Calculated properties

With DFT-r2SCAN, we obtain for monoclinic Ca2SnGeTe4 [P2/m, monoclinic] (remark: without LO-TO splitting) a highest optical phonon frequency at Γ of 193 cm⁻¹.
With MACE-MPA-0 (machine-learned potential), we obtain for triclinic AuPbAsO4 [P-1, triclinic] (remark: doubtful: it relaxed to a cell whose proportions differ from the given one's by over 8%; without LO-TO splitting) a highest optical phonon frequency at Γ of 769 cm⁻¹.
Calculations on Ga7P2As2Sb3 [R3m] with SevenNet-l3i5 (machine-learned potential) yield an average volume per atom of 25 A^3/atom.
With HISS+SOC, we obtain for monoclinic ZrGe2 [P2_1/m, monoclinic] an average volume per atom of 18 A^3/atom. Experimentally, ZrGe2 (Cmcm) has a volume of 17.78 Å³/atom (diffraction).
With optB86b-vdW, we obtain for trigonal TiV2Rh9 [P-3m1, trigonal] a computed VBM–CBM gap of 0.0 eV.
With PET-MAD-S 1.6 (machine-learned potential), we obtain for trigonal RaMgAsH [P3m1, trigonal] a Hill shear modulus of 19.83 GPa, a Young's modulus (Voigt–Reuss–Hill average) of 51.04 GPa, a C11 of 80.37 GPa, a C12 of 33.98 GPa, a C13 of 27.28 GPa and a C33 of 43.15 GPa.
Calculations on cubic Sr2AgAs [Fm-3m, cubic] with MACE-MPA-0 (machine-learned potential) yield a polycrystalline longitudinal elastic wave velocity v_l of 3.216 km/s, a transverse elastic wave velocity in the polycrystal of 1.815 km/s and a Debye temperature from elastic wave velocities of 195.5 K.
Calculations on NaCuHgSnSe4 [I-4] (-2.4% biaxial strain in the (110) plane) with DFT-r2SCAN yield an average volume per atom of 27 A^3/atom.